In₃Cs (F222), substitutional gallium on the indium site (Ga_In) (6-fold site), 1 of 18 replaced
functional: HSE12+SOC
calculated largest gap near EF: 0.277 eV
calculated HOMO-LUMO gap: 0.277 eV

pyrite-type SnO₂ (Pa3̄), substitutional silicon on the oxygen site (Si_O), 12.5% Si substitution
functional: HSE12s
calculated largest gap near EF: 1.430 eV
calculated HOMO-LUMO gap: 0.787 eV
lab value: undoped SnO2 (rutile, P42/mnm): band gap 3.8 eV (powder, UV-vis-NIR diffuse reflectance)

Al₅GaP₄As₂ (P3m1), neutral gallium-on-phosphorus antisite (Ga_P) (site 1 of 4), 36-atom host supercell
functional: hybrid DFT (HSE06)
remark: doubtful: the moment doesn't fit the electron count, so bands are partly filled on this k-mesh
calculated largest gap near EF: 0.704 eV
calculated HOMO-LUMO gap: 0.000 eV
total spin moment ms of the cell: 1 μB
largest local magnetic moment (spin contribution): 0.167 μB

BiYMg₂O₆ (R3)
functional: HISS
remark: doubtful
calculated largest gap near EF: 4.155 eV

AlIn₅P₄As₂ (Pm), neutral arsenic-on-phosphorus antisite (As_P) (site 3 of 4), 24-atom host supercell
functional: vdW-DF-cx
calculated largest gap near EF: 0.560 eV
calculated HOMO-LUMO gap: 0.560 eV

Sc2InAl2N5 (Imm2), neutral Sc vacancy (site 2 of 2), 50-atom cell
functional: DFT (r2SCAN)
calculated largest gap near EF: 2.104 eV
calculated HOMO-LUMO gap: 0.000 eV

ordered Ga₀.₂₅Al₀.₇₅As (Cm), neutral arsenic self-interstitial (Asᵢ), 32-atom host supercell
functional: DSH
remark: doubtful: the moment doesn't fit the electron count, so bands are partly filled on this k-mesh
calculated largest gap near EF: 0.211 eV
calculated HOMO-LUMO gap: 0.000 eV
total spin moment ms of the cell: 0.500 μB
largest local magnetic moment (spin contribution): 0.182 μB
lab value: undoped Ga0.25Al0.75As (alloy, F-43m): band gap 2.0 eV (300 K, indirect, Schottky barrier photoresponse)

SnCaP₂O₈ (C2/m), substitutional antimony on the tin site (Sb_Sn), 1 of 4 replaced
functional: DD-r2SCANH
remark: doubtful
calculated largest gap near EF: 3.126 eV

Sn₄HfSSe₉, free-standing 2D crystal
functional: optB86b-vdW
calculated largest gap near EF: 0.285 eV
calculated HOMO-LUMO gap: 0.285 eV

Ba3CaF8 (I4/mmm), neutral Ca-on-Ba antisite (site 2 of 2), 24-atom cell
functional: GAM
calculated largest gap near EF: 6.047 eV
calculated HOMO-LUMO gap: 6.047 eV

BiCu₂LaO₂Se₂ (P4mm), substitutional sulfur on the selenium site (S_Se) (site 2 of 2), 1 of 8 replaced
functional: B3LYP
calculated largest gap near EF: 1.214 eV
calculated HOMO-LUMO gap: 1.214 eV

Bi₄Au₃Gd₃ (I4̄3d)
functional: B1WC
calculated largest gap near EF: 1.010 eV
calculated HOMO-LUMO gap: 1.010 eV
largest local magnetic moment (spin contribution): 6.887 μB

MgSrH₄ (Cmc2₁), substitutional potassium on the strontium site (K_Sr), 25% K substitution
functional: rSCAN
calculated largest gap near EF: 3.122 eV
calculated HOMO-LUMO gap: 0.000 eV

CoSb₂O₆ (P3̄1m), neutral antimony-site vacancy (V_Sb), 27-atom host supercell
functional: B3PW91
remark: not the ground state
calculated largest gap near EF: 0.944 eV
calculated HOMO-LUMO gap: 0.000 eV
total spin moment ms of the cell: 10 μB
largest local magnetic moment (spin contribution): 2.641 μB
lab value: undoped CoSb2O6 (P42/mnm): optical gap 1.82 eV (powder, UV-visible spectroscopy)

In₄ScY₃N₈ (Cm)
functional: r2SCAN+rVV10
calculated largest gap near EF: 1.478 eV
calculated HOMO-LUMO gap: 1.478 eV

LiBaP (P63/mmc)
functional: DFT (r2SCAN)
calculated largest gap near EF: 1.382 eV
calculated HOMO-LUMO gap: 1.382 eV